First-principles data

When HfFeIrIn [F-43m] (+2.4% biaxial strain in the (110) plane, other dimensions held) is calculated with r²SCAN, the DOS within ~0.2 eV of E_F is 0.201 states/eV per atom, the Fermi velocity averaged over the Fermi surface is 1.952 10⁵ m/s, the ΔE vs. the undeformed cell is 25.32 meV per atom and the ⟨σ_∥⟩ (tension positive) is 9.946 GPa. We ran GGA-PBEsol on Hf4AlB2Te [P-6m2, #187] and found that its DOS within ~0.2 eV of E_F is 0.536 states/eV per atom, its VRH shear modulus G is 79.32 GPa, its isotropic Young's modulus in the Voigt–Reuss–Hill (VRH) scheme is 194.9 GPa, its elastic modulus C11 is 216.0 GPa, its elastic modulus C12 is 71.68 GPa and its elastic modulus C13 is 74.28 GPa. We ran revTPSS on Re3Al2Si4 [C2, #5] and found that its DOS within ~0.2 eV of E_F is 0.289 states/eV per atom. When B20-type manganese monogermanide is calculated with LDA, the DOS within ~0.2 eV of E_F is 0.483 states/eV per atom, the degree of spin polarisation around E_F is -25.61 % and the largest on-site spin moment is 2.431 μB. In experiments on it, the ordered moment is 1.81 μB (B20, for Mn, neutron powder diffraction). We ran HSE on Sc4As3S [Cmmm] (+2% biaxial strain in the (001) plane) and found that its DOS within ~0.2 eV of E_F is 0.212 states/eV per atom, its ΔE vs. the undeformed cell is 9.527 meV per atom and its ⟨σ_∥⟩ (tension positive) is 3.748 GPa. We ran vdW-DF2 on Si3C [P-3m1, #164] ([11-20] axis strained uniaxially by +3%) and found that its DOS within ~0.2 eV of E_F is 0.096 states/eV per atom, its ΔE vs. the undeformed cell is 6.808 meV per atom and its axial stress under uniaxial loading (tensile positive) is 4.745 GPa. When Sr2TiAlO6 [Fm-3m, #225] is calculated with LDA, the DOS within ~0.2 eV of E_F is 0.436 states/eV per atom. When SnPbGe4 [Imm2] (+4.5% shear strain between [010] and [100]) is calculated with HSE, the DOS within ~0.2 eV of E_F is 0.099 states/eV per atom, the ΔE vs. the undeformed cell is 4.177 meV per atom and the shearing stress (τ) is 1.075 GPa. We ran WC on Ge5Si2C [P3m1, #156] and found that its DOS within ~0.2 eV of E_F is 0.086 states/eV per atom. We ran r²SCAN on CaYS2 [P4/mmm, #123] and found that its DOS within ~0.2 eV of E_F is 0.280 states/eV per atom, its Fermi velocity averaged over the Fermi surface is 8.088 10⁵ m/s, its VRH shear modulus G is 53.38 GPa, its isotropic Young's modulus in the Voigt–Reuss–Hill (VRH) scheme is 131.2 GPa, its elastic modulus C11 is 145.4 GPa and its elastic modulus C12 is 73.93 GPa. We ran AM05 on Ta8Cd [I4/mmm, #139] and found that its DOS within ~0.2 eV of E_F is 0.893 states/eV per atom. We ran r2SCAN+SOC on ScIrRhGa [F-43m] (on the lattice of ScIrCoGa) and found that its DOS within ~0.2 eV of E_F is 0.123 states/eV per atom. When SnTi2Se6 [R-3] is calculated with LDA, the DOS within ~0.2 eV of E_F is 0.393 states/eV per atom. We ran SOGGA on iridium monoboride [P63/mmc, #194] and found that its DOS within ~0.2 eV of E_F is 0.141 states/eV per atom. We ran GGA-PBEsol on TiMo7 [P4/mmm, #123] and found that its DOS within ~0.2 eV of E_F is 0.496 states/eV per atom. We ran LDA on PdZn3N [Pm-3m, #221] (with the lattice vectors of PdCu3N) and found that its DOS within ~0.2 eV of E_F is 0.320 states/eV per atom. We ran GGA-PBEsol on K2NaZnF6 [Fm-3m, #225] (remark: doubtful: the average over energy may be far from the value at the Fermi level itself, and can even change the other way) and found that its DOS within ~0.2 eV of E_F is 0.839 states/eV per atom. When Ru2Al3 [I4/mmm, #139] (ε_biax = -3% in the (110) plane) is calculated with AM05, the DOS within ~0.2 eV of E_F is 0.259 states/eV per atom, the ΔE vs. the undeformed cell is 33.76 meV per atom and the ⟨σ_∥⟩ (tension positive) is -14.32 GPa. When TaRuPt4 [F-43m, #216] (with the lattice vectors of TaRuNi4) is calculated with AM05, the DOS within ~0.2 eV of E_F is 0.766 states/eV per atom. We ran GGA-PBEsol on Al2Tl2TeSe3 [P3m1, #156] and found that its DOS within ~0.2 eV of E_F is 0.120 states/eV per atom, its VRH shear modulus G is 22.98 GPa, its isotropic Young's modulus in the Voigt–Reuss–Hill (VRH) scheme is 59.61 GPa, its elastic modulus C11 is 76.35 GPa, its elastic modulus C12 is 30.73 GPa and its elastic modulus C13 is 37.70 GPa. We ran HSE on PdInNiSn2 [P3m1, #156] and found that its DOS within ~0.2 eV of E_F is 0.356 states/eV per atom. We ran PBEsol+D3(BJ) on Cu3Zn2Al [Cmmm] and found that its DOS within ~0.2 eV of E_F is 0.202 states/eV per atom. When 3R-tantalum(IV) selenide is calculated with r²SCAN, the DOS within ~0.2 eV of E_F is 0.764 states/eV per atom and the Fermi velocity averaged over the Fermi surface is 2.741 10⁵ m/s. When YCuP2 [I-4m2, #119] is calculated with HSE, the DOS within ~0.2 eV of E_F is 0.172 states/eV per atom and the Fermi velocity averaged over the Fermi surface is 5.676 10⁵ m/s.